Computed values

We ran DFT (PBE) on ScGaO3 (C2/m) (+2.4% biaxial strain in the (010) plane) and found that its calculated smallest direct gap is 3.204 eV.

When open-framework silicon (Si24) is calculated with DFT (PBE), the calculated smallest direct gap is 0.596 eV. Experiment gives Si (Cmcm) a smallest direct gap of 1.39 eV (powder, optical absorption edge).

When Ga$_{3}$PAs$_{2}$ (Imm2, orthorhombic) is calculated with HSE06@PBE, the calculated smallest direct gap is 1.723 eV.

We ran DFT (PBEsol) on ordered KSn$_{0.5}$Ge$_{0.5}$I$_{3}$ (Pm, monoclinic) and found that its calculated smallest direct gap is 1.524 eV.